{"compound": "ReMoS4", "space_group": "P-6m2", "method": "LDA", "V/N [Å³ per atom]": 16.6}
{"compound": "inverse spinel magnesium orthotitanate", "space_group": "Imma", "system": "biaxial ε∥ = +1.5%, (001) plane", "method": "PET-MAD-S 1.6 (machine-learned potential)", "V/N [Å³ per atom]": 10.9}
{"compound": "MoAu5", "space_group": "Cmmm", "method": "BEEF-vdW", "remark": "not the ground state", "V/N [Å³ per atom]": 18.4}
{"compound": "Nb9Mo", "space_group": "P4/mmm", "method": "r2SCAN", "V/N [Å³ per atom]": 17.7}
{"compound": "CuAg9", "space_group": "P4/m", "system": "biaxial ε∥ = +3%, (100) plane", "method": "EAM (force field)", "V/N [Å³ per atom]": 17.0}
{"compound": "HgCuSSe", "space_group": "P3m1", "method": "PET-OMat-S (machine-learned potential)", "V/N [Å³ per atom]": 23.6}
{"compound": "Co5Hf4Mg", "space_group": "P4/mmm", "method": "PBEsol", "V/N [Å³ per atom]": 14.7}
{"compound": "LiNbO3-type ZnGeO3", "space_group": "R3c", "system": "-2.4% biaxial strain in the (11-20) plane", "method": "LDA", "V/N [Å³ per atom]": 9.2}
{"compound": "AgTl2Sb", "space_group": "Amm2", "system": "at a pressure of 1 GPa", "method": "PBEsol", "V/N [Å³ per atom]": 26.9}
{"compound": "Ni5Co2Cu5", "space_group": "C2/m", "method": "PBEsol", "V/N [Å³ per atom]": 10.8}
{"compound": "B2 barium oxide", "method": "PBEsol", "V/N [Å³ per atom]": 18.0}
{"compound": "iron monoboride (FeB)", "space_group": "Cmcm", "system": "ferromagnetic alignment", "method": "LDA", "V/N [Å³ per atom]": 7.6, "measured": "FeB (Pnma): volume 8.23 Å³/atom (300 K, diffraction)"}
{"compound": "AgTeS2", "space_group": "Pmn21", "system": "biaxial ε∥ = +1%, (010) plane", "method": "r2SCAN", "V/N [Å³ per atom]": 25.3}
{"compound": "Ag4Au3Sr2", "space_group": "Fmmm", "system": "ε_[001] = -1.5%, uniaxial", "method": "PBEsol", "V/N [Å³ per atom]": 20.8}
{"compound": "Li5PO", "space_group": "P4/mmm", "method": "MS2", "V/N [Å³ per atom]": 11.1}
{"compound": "Np2Te5", "space_group": "P42/nmc", "system": "ε_[110] = +0.5%, uniaxial", "method": "PET-OMat-S (machine-learned potential)", "V/N [Å³ per atom]": 29.6}
{"compound": "Sb2S3", "space_group": "R-3c", "system": "at 0.5 GPa", "method": "PBEsol", "remark": "doubtful: it relaxed to a cell whose proportions differ from the given one's by over 8%", "V/N [Å³ per atom]": 25.6, "measured": "Sb2S3 (Pnma) at ambient pressure: volume 24.22 Å³/atom (128 K, diffraction)"}
{"compound": "Cu2CdSiSe3Te", "space_group": "Cm", "method": "PBEsol", "V/N [Å³ per atom]": 23.3}
{"compound": "NiMn5", "space_group": "P4/mmm", "method": "PET-OMat-S (machine-learned potential)", "V/N [Å³ per atom]": 11.3}
{"compound": "Hg2Sn2SeTe3", "space_group": "R-3m", "method": "r2SCAN", "V/N [Å³ per atom]": 28.9}
{"compound": "Nb2W2C3", "space_group": "C2/m", "method": "r2SCAN", "V/N [Å³ per atom]": 12.0}
{"compound": "CoIn2", "space_group": "Fddd", "system": "+0.75% uniaxial strain along [001]", "method": "HSE06", "V/N [Å³ per atom]": 18.0, "measured": "unstrained CoIn2 (Fddd): volume 18.46 Å³/atom (diffraction)"}
{"compound": "Hg2Cd3Se5", "space_group": "Imm2", "method": "vdW-DF-cx", "V/N [Å³ per atom]": 28.5}
{"compound": "Y4CSn2", "space_group": "I4/mmm", "method": "PBEsol", "V/N [Å³ per atom]": 25.3}
{"compound": "HfCo4Ge6", "space_group": "I-42m", "system": "-0.5% uniaxial strain along [110]", "method": "PBEsol", "V/N [Å³ per atom]": 14.5}
{"compound": "AlSc3O", "space_group": "Pm-3m", "system": "biaxial ε∥ = +3%, (111) plane", "method": "r2SCAN", "V/N [Å³ per atom]": 17.6}
{"compound": "Y3In2N5", "space_group": "Immm", "method": "SevenNet-0 (machine-learned potential)", "V/N [Å³ per atom]": 14.2}
{"compound": "TaNbPd4", "space_group": "Cmmm", "system": "+2% biaxial strain in the (001) plane", "method": "HSE06", "V/N [Å³ per atom]": 16.2}
{"compound": "Gd2CN2O2", "space_group": "P-3m1", "system": "+1.6% biaxial strain in the (0001) plane", "method": "r2SCAN", "V/N [Å³ per atom]": 14.8}
{"compound": "Cu7Au3", "space_group": "C2/m", "system": "ε_[100] = +1.2%, uniaxial", "method": "r2SCAN", "V/N [Å³ per atom]": 13.4}
{"compound": "SbAsTe3", "space_group": "P21/m", "method": "PET-OMat-S (machine-learned potential)", "V/N [Å³ per atom]": 33.2}
{"compound": "Cu4Ni3Ir", "space_group": "Cmm2", "method": "MACE-MPA-0 (machine-learned potential)", "V/N [Å³ per atom]": 12.0}